Q: What does the RPA on the volume (on r2SCAN's orbitals) give for MgSbF5 [P21/c]?
A: The RPA atomic volume is 13.50 A^3/atom.

Q: What does the RPA on the volume (on r2SCAN's orbitals) give for orthorhombic Mg$_{2}$AlSbN$_{4}$ [Pmn2$_{1}$]?
A: The RPA atomic volume is 12.59 A^3/atom.

Q: What does the RPA on the volume (on PBEsol's orbitals) give for α-NaAlO2 [R-3m]?
A: The RPA atomic volume is 9.52 A^3/atom.

Task: estimate the the RPA on the volume (on r2SCAN's orbitals) result for triclinic Li$_{2}$BiS$_{3}$ [P$\bar{1}$].
Answer: RPA atomic volume 21.32 A^3/atom

Q: What does the RPA on the volume (on r2SCAN's orbitals) give for monoclinic ordered Cs$_{0.4}$Li$_{0.6}$Br [C2/m]?
A: The RPA atomic volume is 30.19 A^3/atom.

Q: What does the RPA on the volume (on PBEsol's orbitals) give for monoclinic Na$_{5}$AgO$_{4}$ [C2/m]?
A: The RPA atomic volume is 14.85 A^3/atom.

Q: What does the RPA on the volume (on r2SCAN's orbitals) give for tetragonal silver aluminum telluride [I$\bar{4}$2d]?
A: The RPA atomic volume is 30.49 A^3/atom.
In the lab, AgAlTe2 (I-42d) shows a volume of 29.31 Å³/atom (diffraction).

Q: What does the RPA on the volume (on r2SCAN's orbitals) give for Hf3CuSi3 [C2/m]?
A: The RPA atomic volume is 16.07 A^3/atom.

Task: estimate the the RPA on the volume (on r2SCAN's orbitals) result for monoclinic ScHfSi$_{2}$ [P2$_{1}$/m].
Answer: RPA atomic volume 17.30 A^3/atom

Task: estimate the the RPA on the volume (on r2SCAN's orbitals) result for rhombohedral Sr$_{3}$In(BO$_{3}$)$_{3}$ [R$\bar{3}$].
Answer: RPA atomic volume 12.25 A^3/atom

Task: estimate the the RPA on the volume (on r2SCAN's orbitals) result for rock salt lithium bromide [Fm$\bar{3}$m].
Answer: RPA atomic volume 19.88 A^3/atom
When it is measured, the volume is 20.81 Å³/atom (diffraction).

Q: What does the RPA on the volume (on r2SCAN's orbitals) give for monoclinic Sr$_{2}$Ti$_{3}$O$_{8}$ [C2/m]?
A: The RPA atomic volume is 13.30 A^3/atom.